According to r2SCAN, LiAgTa2O6 [R32] has an average volume per atom of 11.5 A^3/atom.
According to PBEsol, GaAs has an average volume per atom of 23.0 A^3/atom. In the lab, it shows a volume of 22.59 Å³/atom (diffraction).
According to PET-OMAD-S (machine-learned potential), BaCa2NBi [P4/mmm] has an average volume per atom of 26.6 A^3/atom.
At the MACE-MPA-0 (machine-learned potential) level, monoclinic ordered Hf0.5Ti0.5O2 [Pc, monoclinic] shows an average volume per atom of 11.1 A^3/atom.
According to PBEsol, zincblende ZnS has an average volume per atom of 19.1 A^3/atom. As measured, ZnS (F-43m) has a volume of 19.84 Å³/atom (diffraction).
At the PBE level, tetragonal ordered CdSe0.5S0.5 [P-4m2, tetragonal] shows an average volume per atom of 27.7 A^3/atom.
According to PBEsol, hexagonal HfMnGe [P-62m, hexagonal] has an average volume per atom of 15.5 A^3/atom.
According to PBEsol, orthorhombic CaCdZn2O4 [Amm2, orthorhombic] has an average volume per atom of 14.8 A^3/atom.
At the PBEsol level, SrCaC2O6 [R-3] shows an average volume per atom of 13.2 A^3/atom. As measured, SrCaC2O6 (Pmc21) has a volume of 12.24 Å³/atom (diffraction).
At the r2SCAN level, rhombohedral Li3In2 [R-3m, rhombohedral] shows an average volume per atom of 18.9 A^3/atom. As measured, it has a volume of 19.18 Å³/atom (diffraction).
According to PBEsol, Zr2HfGeO8 [I-4] has an average volume per atom of 10.8 A^3/atom.
According to SevenNet-l3i5 (machine-learned potential), monoclinic Mg4Cd3O7 [C2/m, monoclinic] has an average volume per atom of 11.5 A^3/atom.
According to PBE, anduoite (RuAs2) has an average volume per atom of 17.4 A^3/atom. Measurements on it find a volume of 16.61 Å³/atom (diffraction).
At the PBEsol level, MgO shows an average volume per atom of 9.3 A^3/atom. Experiment gives it a volume of 9.44 Å³/atom (diffraction).
At the SevenNet-0+D3(BJ) (machine-learned potential) level, orthorhombic ordered Sb2S1.5Se1.5 [Pmn2_1, orthorhombic] shows an average volume per atom of 24.7 A^3/atom.
According to SevenNet-0 (machine-learned potential), ZrHfSiO6 [P2] has an average volume per atom of 21.2 A^3/atom.
According to r2SCAN, tetragonal Na2PdI2Br4 [I4/mmm, tetragonal] has an average volume per atom of 32.6 A^3/atom.
At the PET-OMAD-S (machine-learned potential) level, trigonal Sr3Cd2InAl6Sb3 [P31m, trigonal] shows an average volume per atom of 27.1 A^3/atom.
At the PBEsol level, alpha-PbO2-type SnO2 [Pbcn, orthorhombic] shows an average volume per atom of 12.0 A^3/atom. Experiment gives SnO2 (P42/mnm) a volume of 11.97 Å³/atom (diffraction).
According to PBEsol, monoclinic ordered Hf0.25Ti0.75O2 [C2/m, monoclinic] has an average volume per atom of 10.9 A^3/atom.
At the PBEsol level, orthorhombic ordered ZnS0.75Te0.25 [Amm2, orthorhombic] shows an average volume per atom of 21.3 A^3/atom.
At the PET-MAD-S 1.6+D3(BJ) (machine-learned potential) level, monoclinic ordered InSe0.75S0.25 [C2/m, monoclinic] shows an average volume per atom of 28.7 A^3/atom.
According to SevenNet-l3i5 (machine-learned potential), IrCo2Ag [Pmmm] has an average volume per atom of 13.7 A^3/atom.
According to PBE, monteponite (CdO) has an average volume per atom of 13.7 A^3/atom. When it is measured, the volume is 12.95 Å³/atom (diffraction).
According to PBE, monoclinic BaZrAl4Si3Ge [Pm, monoclinic] has an average volume per atom of 21.3 A^3/atom.
According to LDA, orthorhombic Ag3TaS2Te2 [Cmm2, orthorhombic] has an average volume per atom of 27.3 A^3/atom.
At the SevenNet-l3i5 (machine-learned potential) level, triclinic La9Pd5Pt [P1, triclinic] shows an average volume per atom of 28.3 A^3/atom.
According to LDA, TiSnSe4 [P2/m] has an average volume per atom of 23.2 A^3/atom.
At the r2SCAN+D3(BJ)-ATM level, tetragonal Li2ClF [P4/mmm, tetragonal] shows an average volume per atom of 12.6 A^3/atom.
According to PET-OMat-S (machine-learned potential), Ti3Co2PtGeSi2 [Amm2] has an average volume per atom of 14.0 A^3/atom.
At the MACE-MPA-0+D3(BJ) (machine-learned potential) level, zincblende HgTe shows an average volume per atom of 35.4 A^3/atom. In experiments on it, the volume is 33.70 Å³/atom (diffraction).
According to PBE, tetragonal Ba3TiO5 [I4/mcm, tetragonal] has an average volume per atom of 18.3 A^3/atom.